DFT results

At the PET-OMAD-S+D3(BJ) (machine-learned potential) level, the aluminum indium gallium arsenide Al₂InGa₂As₅ (Cm) (ε_biax = -2.4% in the (010) plane) shows a volume of 22.4 Å³/atom.

According to r²SCAN, Ta2O5 (Pmmn) (+1.5% uniaxial strain along [010]) has a volume of 13.9 Å³/atom. In the lab, unstrained Ta2O5 (Pmmm) shows a volume of 12.73 Å³/atom (diffraction).